r2SCAN+D4+SOC predicts that tetragonal AgCuSiTe4Zn (space group I-4) (remark: doubtful: the gap is so narrow that the bands may be inverted) has an electron effective mass of 0.07 m_0.
rev-vdW-DF2 predicts that trigonal Al2LaPt2Sc (space group P-3m1) (remark: without LO-TO splitting) has a highest phonon wavenumber at q = 0 (without LO–TO splitting) of 325 cm-1.
Experimentally, AlAsO4 (P3121) has a volume of 13.68 Å³/atom (diffraction). PBEsol predicts that tetragonal AlAsO4 (space group I4_1md) has a mean atomic volume of 9.2 Å3/atom.
PBEsol+D3(BJ)-ATM predicts that tetragonal Al2As3In2P (space group P-4m2) has a heat of formation of -0.25 eV/atom.